Computed values

Calculations on Ti4NbVSi4 (titanium niobium vanadium silicide) in No. 83 with rMS-RPBEl yield a volume of 15.1 Å³ per atom.
Calculations on intermetallic Sc3Hf2AlRh6 in No. 71 (-1.2% equibiaxial strain in (010)) with DFT-PBEsol yield a lowest optical phonon at the zone centre (negative if imaginary) of 89.86 cm⁻¹.
With DFT-r2SCAN, we obtain for intermetallic La4NiPt3Zn2 in No. 8 a density of states within about 0.4 eV of the Fermi level of 0.693 states/eV per atom, a shear modulus (Hill average) of 25.25 GPa, a Young's modulus (Hill average) of 69.36 GPa, a highest zone-centre vibration of the computed cell of 179.5 cm⁻¹, an energy of mixing from La2Ni2Zn and La2Pt2Zn in the Immm structure of -3.389 meV/atom and a Poisson's ratio (Hill average) of 0.373.
Calculations on CdSnPSb in No. 24 with TPSSh (remark: doubtful: the gap is so narrow that the bands may be crossed or inverted) yield a computed smallest direct gap of 0.110 eV.
Calculations on CaNi4AsP2 in No. 123 with DFT-PBEsol (remark: without LO-TO splitting) yield a highest zone-center phonon frequency of 368 cm⁻¹.
As measured, W (Pm-3n) has a longitudinal speed of sound of 4.907 km/s (film, picosecond ultrasonics). As measured, W (phase not stated) has a transverse speed of sound of 2.909 km/s (80 K, isotropic average from single-crystal elastic constants) and a Debye temperature of 315 K (100 to 300 K, calorimetric, chosen to fit specific heat at 100-300 K). Calculations on A15 tungsten with DFT-r2SCAN yield a longitudinal speed of sound in a polycrystal of 5.217 km/s, a transverse speed of sound in a polycrystal of 2.789 km/s and an elastic Debye temperature of 366.6 K.
With r2SCAN+D3(BJ), we obtain for TiSn2S6 (titanium tin sulfide) in No. 12 a volume of 22.0 Å³ per atom.
Calculations on TiPt2S3Se3 in Cm with r2SCAN+D3(BJ)-ATM yield a volume of 20.8 Å³ per atom.